## Ba₂Zn (I4/mmm)
optB86b-vdW results
E_f: -0.2 eV per atom

## alpha-NaFeO2-type SrHfN₂ (R-3m)
HSE results
calculated band gap: 1.2 eV

## RbGd2CuTe4 (Cmcm), (001) surface
r2SCAN+rVV10 results
E_surf: 0.5 J/m²

## Pr₂SiP (Cmcm)
r²SCAN results
E_f: -1.3 eV per atom

## Y₂TeSe₂(301) surface (Pnma)
r2SCAN+rVV10 results
E_surf: 0.7 J/m²

## rock-salt TiN (Fm-3m)
GGA-PBEsol results
E_f: -1.9 eV per atom
experiment: formation enthalpy -336.2 kJ/mol (B1, 298 K)

## In₃GaN₄ (Cm)
HSE results
average volume per atom: 14 Å³ per atom

## Heusler Fe₂CrAl
r²SCAN results
calculated density: 6.57 g/cm3
energy above the convex hull of competing phases: 176 meV per atom
atomisation energy per atom: 4.10 eV per atom
Fermi-level density of states: 0.60 per eV per atom

## MnAl₂Si(212) surface (P4₂/mnm), no spin
r²SCAN results
remark: may be polar
E_surf: 1.9 J/m²

## BaGa₂B₂O₇ (Cmcm)
G0W0@r2SCAN results
calculated G₀W₀ quasiparticle band gap: 7.18 eV

## rhombohedral antimony telluride
r2SCAN+D4 results
average volume per atom: 33 Å³ per atom
experiment: volume 31.97 Å³/atom (302 K, diffraction)

## SbTe2Se6 (C2/m), (20-1) surface
r2SCAN+rVV10 results
WF: 5.4 eV

## cubic cobalt(II,III) oxide
r²SCAN results
E_f: -1.4 eV per atom
experiment: formation enthalpy -910 kJ/mol (298 K)

## Ca₃Cu₁₂RhSn₁₆O₄₈ (P1)
HSE results
calculated density: 6.76 g/cm3
energy above the convex hull of competing phases: 56 meV per atom

## ScPd₂Sn₂ (Pmmn)
r2SCAN+rVV10 results
average volume per atom: 20 Å³ per atom

## pyrochlore gadolinium titanate
r²SCAN results
E_f: -3.6 eV per atom
experiment: formation enthalpy -3823 kJ/mol (high-temperature oxide melt solution calorimetry)

## Sr₃Ag₂(10-11) surface (R-3)
r²SCAN results
r2SCAN-calculated hydrogen adsorption energy ΔE_H: -0.715 eV
ΔE_ads(CO) at the r²SCAN level: -1.37 eV
atomic hydrogen adsorption energy minus CO adsorption energy from the r²SCAN meta-GGA: 0.66 eV

## calcium perrhenate (P-3m1)
r2SCAN+rVV10 results
average volume per atom: 15 Å³ per atom

## Ba₄Bi₂O(110) surface (I4mm)
band alignment in G0W0 (on r2SCAN's bands) results
remark: a learned potential puts a cut that couldn't be used 0.07 J/m² lower
IP (G0W0): 2.94 eV
EA (G0W0): 1.54 eV

## Ni₂TiTe₃ (P2₁/m)
r2SCAN+rVV10 results
remark: the magnetic order is undecided
site magnetic moment (max.): 0.29 μ_B
Js: 0.00 T
magnitude of the spin polarisation P at the Fermi energy: 0.00 %
ferromagnetic stabilization energy relative to the lowest competing magnetic order: -1 meV per magnetic atom

## Sr₃Zr₂O₇ (Fmm2)
HSE results
magnetic moment: 0.0 μ_B/atom

## SrMg9Al3 (C2/m)
r²SCAN results
modulus of rigidity: 29 GPa
E-modulus: 71 GPa

## NiSeO4 (Cmcm)
r2SCAN+U results
average volume per atom: 12 Å³ per atom
experiment: volume 11.58 Å³/atom (diffraction)

## Hg₇Cd₈TcTe₈S₈ (P1)
r2SCAN+rVV10 results
average volume per atom: 30 Å³ per atom

## lanthanum dysprosium oxide (Pnma)
r²SCAN results
remark: 4f moments left out
magnetic moment: 0.0 μ_B/atom

## TlBa8Ag7Te8F8 (I-4m2), (112) surface
r2SCAN+rVV10 results
E_surf: 0.6 J/m²

## MgIn₂GeN₄(110) surface (I-42m)
r2SCAN+rVV10 results
E_surf: 1.9 J/m²

## Mg₃Pd (P6₃/mmc)
r²SCAN results
elongation of the equilibrium crystal shape: 1
flatness of the Wulff construction: 1.061
surface area fraction of the dominant form on the equilibrium crystal shape: 27 %
area-weighted mean surface energy from the Wulff construction: 0.95 J/m²
ΔEf (5 nm particle): -0.256 eV per atom
Wadell sphericity of the Wulff polyhedron: 0.97

## rock-salt tantalum carbide(100) surface, slab: large
RPBE results
RPBE-calculated fluorine adsorption energy ΔE_F*: -1.35 eV

## ferroelectric lithium niobate
DD-RSH-CAM with spin-orbit coupling results
calculated band gap: 6.0 eV
experiment: optical gap 3.72 eV (single crystal, nominally pure, congruent composition (Li-deficient), optical transmission edge)

## indium monoxide (Pbca)
HSE results
E_f: -1.3 eV per atom

## Ba₂SrTeO₆(111) surface (Fm-3m)
r²SCAN results
E_vac − E_VBM: 3.1 eV